{"compound": "CaNiO₃", "space_group": "P6₃mc", "method": "r2SCAN+U", "bulk modulus B [GPa]": 86}
{"compound": "SrSnSe₂", "space_group": "Cm", "method": "r2SCAN+rVV10", "bulk modulus B [GPa]": 38}
{"compound": "LaGa₆", "space_group": "P4/nbm", "method": "r²SCAN", "bulk modulus B [GPa]": 67}
{"compound": "Sr3V2O8", "space_group": "R-3m", "method": "r²SCAN", "bulk modulus B [GPa]": 88}
{"compound": "SrRuO3", "space_group": "I4/mcm", "method": "r²SCAN", "bulk modulus B [GPa]": 189, "observed": "SrRuO3 (orthorhombic perovskite, Pnma): bulk modulus = 192 GPa (powder, 300 K, high-pressure XRD equation of state)"}
{"compound": "yttrium sesquicarbide", "space_group": "I4̄3d", "method": "r²SCAN", "bulk modulus B [GPa]": 124}
{"compound": "zirconium pyrophosphate", "space_group": "Pa3̄", "method": "r²SCAN", "bulk modulus B [GPa]": 138, "observed": "bulk modulus = 39 GPa"}
{"compound": "TlSe-type indium monotelluride", "method": "r2SCAN+rVV10", "bulk modulus B [GPa]": 25, "observed": "bulk modulus = 28.7 GPa (high-pressure diffraction)"}
{"compound": "NH4ZnBP2O8", "space_group": "P-1", "method": "r²SCAN", "bulk modulus B [GPa]": 44}
{"compound": "LaNiSb₂", "space_group": "P4/nmm", "method": "r²SCAN", "bulk modulus B [GPa]": 73}
{"compound": "SnGeTe2", "space_group": "R-3m", "method": "r2SCAN+rVV10", "bulk modulus B [GPa]": 50}
{"compound": "Bi₂Ge₂S₅", "space_group": "P3̄m1", "method": "r2SCAN+rVV10", "bulk modulus B [GPa]": 39}
{"compound": "LaZnTl", "space_group": "P63/mmc", "method": "r²SCAN", "bulk modulus B [GPa]": 57}
{"compound": "Mg3PN", "space_group": "R-3c", "method": "r²SCAN", "bulk modulus B [GPa]": 97}
{"compound": "ordered Ba₀.₇₅Sr₀.₂₅TiO₃", "space_group": "I4mm", "method": "r²SCAN", "bulk modulus B [GPa]": 121}
{"compound": "Ge₄As₂Te₇", "space_group": "R3̄m", "method": "r2SCAN+rVV10", "bulk modulus B [GPa]": 39}